Computed values

formula & space group & case & theory & remark & volume [Å³ per atom] & experiment \\
\hline
β-TaNO & P21/c & at 15 GPa & DFT-PBEsol & - & 10.1 & TaNO (P21/c) at ambient pressure: volume = 10.66 Å³/atom (diffraction) \\
HfZrNi2Si4 & P4mm & - & DFT-HSE06 & - & 14.9 & - \\
SiBi$_4$Te$_7$ & P$\bar{3}$m1, #164 & -0.75% biaxial strain parallel to (0001) & rev-vdW-DF2 & - & 32.7 & - \\
Ni4Ru3Al & Pmmm & -0.75% biaxial strain in the (001) plane & DFT-PBEsol & - & 11.8 & - \\
In3AlGaPAs4 & C2 & -4.5% biaxial strain in the (100) plane & PET-MAD-S 1.6 (machine-learned potential) & - & 24.4 & - \\
Pb3O2Br2 & C2/m & - & DFT-r2SCAN & - & 26.1 & Pb3O2Br2 (Pnma): volume = 25.20 Å³/atom (diffraction) \\
Cs2TlI3 & Immm & - & DFT-r2SCAN & - & 53.6 & - \\
Pb$_5$SnZnSe$_7$ & R3m, #160 & under an applied pressure of 6 GPa & vdW-DF-C09 & - & 24.9 & - \\
TaMnAl$_2$ & P4/mmm, #123 & - & DFT-r2SCAN & doubtful: it relaxed to a cell whose proportions differ from the given one's by over 8% & 15.3 & - \\
CaLa$_3$Se$_4$ & Cmmm, #65 & - & optB88-vdW & - & 28.2 & - \\
BaBiAsO6 & P312 & - & DFT-PBEsol & - & 15.4 & - \\
Nb5B6 & Cmmm & -0.5% biaxial strain in the (001) plane & DFT-r2SCAN & - & 10.7 & - \\
YTi3N4 & P63/mmc & - & DFT-r2SCAN & - & 10.5 & - \\
ZnAuSb & P6$_3$mc, #186 & +3% biaxial strain parallel to (0001) & PET-OMat-S (machine-learned potential) & - & 23.1 & - \\
Ti$_3$Ni$_4$ & R$\bar{3}$, #148 & under an applied pressure of 3 GPa & DFT-r2SCAN & - & 12.7 & Ti3Ni4 (R-3) at ambient pressure: volume = 13.03 Å³/atom (293 K, diffraction) \\
CH$_7$N$_7$O$_4$ & Pc, #7 & - & HSE06+D3 & - & 9.1 & volume = 9.59 Å³/atom (293 K, diffraction) \\
La$_6$WO$_{12}$ & R$\bar{3}$, #148 & - & DFT-PBEsol & - & 15.6 & - \\
Pu3Al & P4mm & +2.4% biaxial strain in the (001) plane & DFT-PBEsol & - & 19.6 & - \\
TaW4MoAs6 & P3m1 & - & SevenNet-0 (machine-learned potential) & - & 18.1 & - \\
ordered In$_{0.4}$Al$_{0.6}$P & R3m, #160 & -2% biaxial strain parallel to (0001) & DFT-PBEsol & - & 21.7 & - \\
Pb$_2$SnCdTe$_4$ & R3m, #160 & ordering with R3m symmetry, 30% of pairs unlike & DFT-r2SCAN & - & 32.5 & - \\
Nb$_2$NiPt & P2/m, #10 & +0.75% biaxial strain parallel to (001) & CHGNet 0.3.0 (machine-learned potential) & - & 15.9 & - \\
CoV & Pm$\bar{3}$m, #221 & +1% [110] uniaxial strain & DFT-PBEsol & - & 11.7 & - \\
Mn$_3$Fe$_3$Pt$_2$Ni$_2$ & P4mm, #99 & - & DFT-HSE06 & doubtful: it relaxed to a cell whose proportions differ from the given one's by over 8% & 13.7 & - \\
Mo$_6$PtNi$_2$ & P$\bar{3}$m1, #164 & - & EAM (force field) & - & 15.6 & - \\
bromoform (CHBr$_3$) & P6$_3$, #173 & under an applied pressure of 3 GPa & SevenNet-l3i5+D3(BJ) (machine-learned potential) & - & 20.2 & - \\
chalcopyrite silver indium ditelluride & - & under an applied pressure of 3 GPa & DFT-r2SCAN & - & 32.0 & AgInTe2 (I-42d) at ambient pressure: volume = 33.02 Å³/atom (diffraction) \\
ordered Hf$_{2.5}$Ti$_{1.5}$Mo$_3$ & Pm, #6 & - & DFT-r2SCAN & - & 17.8 & - \\
Ca$_2$HgC$_3$N$_6$ & C2/m, #12 & - & DFT-r2SCAN & - & 14.4 & - \\
Ni3Fe & Pmmm & - & r2SCAN+rVV10 & - & 10.7 & Ni3Fe (Pm-3m): volume = 11.14 Å³/atom (diffraction) \\
beta-dimagnesium silicate & - & - & DFT-r2SCAN & - & 9.6 & volume = 9.61 Å³/atom (diffraction) \\
MnFe$_6$ & C2/m, #12 & - & DFT-r2SCAN & not the ground state; doubtful: it relaxed to a cell whose proportions differ from the given one's by over 8% & 12.4 & - \\